HSE06 hybrid DFT gives KYTe2 (space group R-3m) a theoretical bandgap energy of 1.98 eV.

DD-r2SCANH with spin-orbit coupling gives Ba2GeS4 (space group P21/m) a theoretical bandgap energy of 4.25 eV.

HSE06 hybrid DFT predicts that Dy2CuGe2O8 (space group Cm) (remark: 4f levels left out) has a theoretical bandgap energy of 4.08 eV.

HSE06 hybrid DFT predicts that Ag2TaNbO6 (space group P4/mmm) has a theoretical bandgap energy of 2.81 eV.

HSE06 hybrid DFT predicts that CuSe3Br (space group Pmna) has a theoretical bandgap energy of 1.83 eV. Experiment gives CuSe3Br (phase not stated) an optical gap of 2.0 eV (single crystal, 298 K, approximate value, spectral reflectance).

HSEsol gives PbGa2Te2Se2 (space group Cccm) a theoretical bandgap energy of 1.76 eV.

r2SCAN meta-GGA predicts that NaMoN2 (space group Pbca) has a theoretical bandgap energy of 0.00 eV.

r2SCAN meta-GGA predicts that NaYOsH6 (space group F-43m) has a theoretical bandgap energy of 3.22 eV.

HSE06 hybrid DFT predicts that KAg7(P2O7)4 (space group C2) has a theoretical bandgap energy of 0.93 eV.

r2SCAN+rVV10 predicts that Sn4Sb2P (space group R-3m) has a theoretical bandgap energy of 0.00 eV.

HSE06 hybrid DFT gives Y12Si5S28 (space group P1) a theoretical bandgap energy of 2.68 eV. Measurements on Y6Si2.5S14 (alloy, hexagonal, P63) find a band gap of 2.4 eV.

HSE06 hybrid DFT gives BaSr2PbF8 (space group R-3m) a theoretical bandgap energy of 6.26 eV.

an optimally tuned hybrid with spin-orbit coupling predicts that calcite-type InBO3 has a theoretical bandgap energy of 5.90 eV. Experimentally, it has a band gap of 5.4 eV (powder).

an optimally tuned hybrid predicts that MgSc2S4 (space group Fd-3m) has a theoretical bandgap energy of 3.26 eV. Experimentally, it has a band gap of 3.0 eV (powder, 300 K, optical).

r2SCAN+rVV10 predicts that Ca6N2Te3 (space group R-3c) has a theoretical bandgap energy of 2.38 eV.

DFT (PBEsol) predicts that BaMg4Ge2 (space group Cmmm) has a theoretical bandgap energy of 0.00 eV.

HSE06 hybrid DFT predicts that Cs2GeO2Se (space group P21/c) has a theoretical bandgap energy of 3.90 eV.

QSGW gives Al4As3N (space group P-43m) a theoretical bandgap energy of 1.28 eV.

DD-r2SCANH with spin-orbit coupling gives Ti3GeO8 (space group C222) a theoretical bandgap energy of 4.41 eV.

r2SCAN+U gives A-site-ordered perovskite YCu3Cr4O12 a theoretical bandgap energy of 0.60 eV.

HSE06 hybrid DFT predicts that LiSrN (space group P42/mmc) has a theoretical bandgap energy of 1.14 eV.

r2SCAN meta-GGA predicts that HfNbC (space group P4/nmm) (no spin) has a theoretical bandgap energy of 0.00 eV.

r2SCAN meta-GGA predicts that HgGa4As4S (space group I-4) has a theoretical bandgap energy of 0.48 eV.

DD-RSH-CAM with spin-orbit coupling gives Sc2MoO6 (space group P42/mnm) a theoretical bandgap energy of 3.79 eV.

HSE06 hybrid DFT predicts that AgCuCdSnSe4 (space group I-4) has a theoretical bandgap energy of 0.72 eV.

r2SCAN meta-GGA predicts that ZrAs (space group P213) has a theoretical bandgap energy of 0.00 eV. Experiment gives ZrAs (P63/mmc) a band gap of 0 eV (metallic, no gap).

HSE06 hybrid DFT predicts that SrHgSiSe4 (space group Ama2) has a theoretical bandgap energy of 2.36 eV.

HSE06 hybrid DFT gives SrTeO3 (space group P21/m) a theoretical bandgap energy of 3.10 eV.

HSE06 hybrid DFT predicts that alpha-BaZn2P2 has a theoretical bandgap energy of 0.89 eV.

HSE06 hybrid DFT gives Ba3Si2As4 (space group C2/c) a theoretical bandgap energy of 1.32 eV.

HSE06 hybrid DFT gives LaFeTeO6 (space group P312) a theoretical bandgap energy of 3.78 eV.

DD-r2SCANH with spin-orbit coupling predicts that enargite (Cu3AsS4) has a theoretical bandgap energy of 0.56 eV. In experiments on it, the band gap is 1.24 eV.